Calculated properties

crystal & symmetry & case & theory & remark & highest-frequency Γ mode without LO–TO splitting [cm-1] & lab value \\
\hline
Zr2Sn & P6_3/mmc & - & PET-OMat-S (machine-learned potential) & without LO-TO splitting & 212 & - \\
HfNbWAl9 & Fmm2 & - & PET-OMAD-S (machine-learned potential) & without LO-TO splitting & 370 & - \\
PbSi3CGe3 & Pmm2 & biaxially strained by +3.6% in the (100) plane & PET-MAD-S 1.6 (machine-learned potential) & without LO-TO splitting & 687 & - \\
CdMg4S4Se & I-4m2 & -4.5% biaxial strain in the (110) plane, other dimensions held & PBEsol & without LO-TO splitting & 423 & - \\
ordered Ge0.5Si0.5C & P-6m2 & at a pressure of 4.5 GPa & r2SCAN+D3(BJ) & without LO-TO splitting & 969 & - \\
CoCN2 & P6_3/mmc & biaxially strained by -3% in the (0001) plane & PET-OMAD-S (machine-learned potential) & without LO-TO splitting & 1896 & - \\
hexagonal diamond Si & - & uniaxial [0001] strain of +1% & PBEsol & without LO-TO splitting & 502 & unstrained Si (4-layer polytype, P63/mmc): highest zone-centre phonon 516 cm⁻¹ (powder, Raman at room temperature) \\
Ti2Mg & I4/mmm & - & r2SCAN & without LO-TO splitting & 289 & - \\